First-principles data

When cubic Ca3SbP (space group Pm-3m, No. 221) is calculated with HSE06, the computed band-gap energy is 1.22 eV.
We ran PBE0 on monoclinic Th2Si(P2O7)3 (space group P21/m, No. 11) and found that its computed band-gap energy is 7.92 eV.
When rhombohedral ZrTaCN (space group R3m, No. 160) is calculated with r²SCAN, the computed band-gap energy is 0.00 eV.
When monoclinic KCu3S2 (space group C2/m, No. 12) is calculated with DD-r2SCANH with spin-orbit coupling, the computed band-gap energy is 1.69 eV. In the lab, it shows a band gap of 1.46 eV (powder, UV-vis absorption).
When orthorhombic NaLi2BrCl2 (space group Cmc21, No. 36) is calculated with HSE06, the computed band-gap energy is 6.21 eV.
We ran r²SCAN on NaLaMgWO6 (space group P21) and found that its computed band-gap energy is 3.68 eV.
We ran LDA on monoclinic Cd5(BO3)3Br (space group Cm, No. 8) and found that its computed band-gap energy is 1.80 eV.
We ran rev-vdW-DF2 on trigonal Bi2InPSe3 (space group P3m1, No. 156) and found that its computed band-gap energy is 0.63 eV.